| Compound | Space group | System | measured | Theory | Remark | Result |
|---|---|---|---|---|---|---|
| Pb2HgS2Te | P3m1 | - | - | PBE | - | elastic constant C44 10.21 GPa; Poisson's ratio (Hill average) 0.390; longitudinal speed of sound in a polycrystal 2.102 km/s; transverse speed of sound in a polycrystal 0.893 km/s; elastic Debye temperature 93.18 K |
| InAl3S6 | Cm | - | - | HSE06@PBE | - | calculated smallest direct gap 2.424 eV |
| Ni3RuSi8 | C2/m | - | - | PET-OMat-S (machine-learned potential) | - | shear modulus (Hill average) 41.06 GPa; Young's modulus (Hill average) 113.4 GPa |
| ordered Cs0.5Rb0.5Cl | P-3m1 | - | - | B3PW91 | - | calculated band gap 6.79 eV |
| ReMgSrBaO6 | F-43m | - | - | PBEsol | - | net magnetic moment 0.07 μB/atom |
| CdCl2 (cadmium(II) chloride) | R-3m | -1% biaxial strain in the (0001) plane | unstrained CdCl2 (R-3m): band gap = 6.4 eV (single crystal, near-normal-incidence reflectance) | HSE06@PBE | - | calculated smallest direct gap 4.969 eV |
| BiSbSeTe2 | - | two-dimensional structure, +3% uniaxial strain along a shortest lattice vector, other dimensions held | - | HSE06@PBE | - | calculated smallest direct gap 1.331 eV |
| B2 OsZr | - | - | a = 3.263 Å (diffraction) | PBEsol | - | density 13.65 g/cm³; mean distance to the nearest neighbour 2.812 Å; lattice constant a 3.247 Å; mean distance from the Os site to its 8 nearest neighbours 2.812 Å |
| ZrSiO4 (zirconium orthosilicate) | F-43m | - | ZrSiO4 (zircon, tetragonal, I41/amd): highest zone-centre phonon = 1008 cm⁻¹ (Raman spectroscopy) | PBEsol | without LO-TO splitting | highest zone-center phonon frequency 1049 cm-1 |
| beta-Ge3N4 | P63/m | - | - | LAK | - | calculated band gap 2.57 eV |
| TlGaSe2 (thallium gallium diselenide) | I4/mcm | - | - | GW (G0W0 from PBE) | - | calculated smallest direct gap 0.806 eV |
| ZrMoC2 | P3m1 | - | - | r2SCAN | - | volume 13.3 Å³/atom |
| WO3 | P4/nmm | +1.5% uniaxial strain along [001] | - | PBEsol | without LO-TO splitting | highest zone-center phonon frequency 1038 cm-1 |
| SnGe9Si2 | P3m1 | +1.2% biaxial strain in the (0001) plane | - | PBEsol | - | lattice constant a 4.069 Å; lattice constant c 19.85 Å; density 4.835 g/cm³; mean distance to the nearest neighbour 2.464 Å; shortest distance from Ge to its first shell of neighbours 2.427 Å; longest distance from Ge to its first shell of neighbours 2.645 Å |
| ZrPtSe4 | - | two-dimensional structure | - | r2SCAN | - | electron affinity 4.93 eV |
| Si4C | C2/m | at 3 GPa | - | Tersoff (force field) | doubtful: it relaxed to a cell whose proportions differ from the given one's by over 8% | volume 15.3 Å³/atom |
| Cu2CsBr3 | Cmcm | - | optical gap = 3.89 eV (powder, photoluminescence excitation peak at room temperature) | PBEsol0 | - | calculated band gap 3.68 eV |
| ordered Si0.5Ge0.5 | P63/mmc | - | - | SevenNet-l3i5 (machine-learned potential) | - | shear modulus (Hill average) 22.36 GPa; Young's modulus (Hill average) 61.85 GPa; energy relative to the wurtzite structure 221.1 meV/atom; Poisson's ratio (Hill average) 0.383; longitudinal speed of sound in a polycrystal 5.028 km/s; transverse speed of sound in a polycrystal 2.192 km/s |
| 1T-titanium diselenide | - | at 2 GPa | - | r2SCAN+rVV10 | - | density of states within about 0.2 eV of the Fermi level 0.254 states/eV per atom; mean Fermi velocity 4.338 10⁵ m/s |
| AlPO4 | I-4 | - | volume = 12.94 Å³/atom (diffraction) | r2SCAN | - | volume 15.4 Å³/atom |
| ordered ZnS0.5Se0.5 | P3m1 | - | - | HSE06@PBE | - | calculated band gap 2.52 eV |
| Ni3IrSi4 | Pm | -2% biaxial strain in the (100) plane | - | PBE | doubtful | energy relative to the unstrained cell 7.850 meV/atom |
| SnSiS2Se2 | C2 | +3% biaxial strain in the (001) plane | - | PBE | - | calculated band gap 1.65 eV |
| GaInO3 | Cm | +3.6% biaxial strain in the (001) plane | - | PBE | - | mean electron effective mass 0.17 m_e |